Simulation summary

Cs$_3$AsTe$_4$ [Pnma] | r2SCAN+rVV10 | volume: 45 Å³/atom
LiAgAl2Te4 [I-4] | HSE06+D3 | volume: 29 Å³/atom
AlSi$_3$C$_3$ [P6$_3$/mcm] | r2SCAN | volume: 11 Å³/atom
WSnTiO$_6$ [Pna2$_1$] | r2SCANh | volume: 13 Å³/atom
Mn3NTe [Pm-3m] | r2SCAN | volume: 15 Å³/atom
YAgSnTe3 [Imm2] | HSEsol | volume: 29 Å³/atom
Ga$_6$Ca$_5$O$_{14}$ [Cmc2$_1$] | r2SCAN | volume: 14 Å³/atom
Cd$_2$GeAs$_4$ [Pnma] | r2SCAN+rVV10 | volume: 24 Å³/atom [experiment: volume 24.12 Å³/atom (diffraction)]